First-principles data

monoclinic K3CdB5O10 in P2_1/c, monoclinic; LDA (remark: it relaxed far from the starting structure); heat of formation: -2.5 eV atom⁻¹
cubic ScNi in Pm-3m, cubic; BEEF-vdW, with its ensemble's spread; heat of formation: -0.5 eV atom⁻¹ [experiment: formation enthalpy = -89.3 kJ/mol, or -0.463 eV per atom (give or take 0.024, by direct synthesis calorimetry)]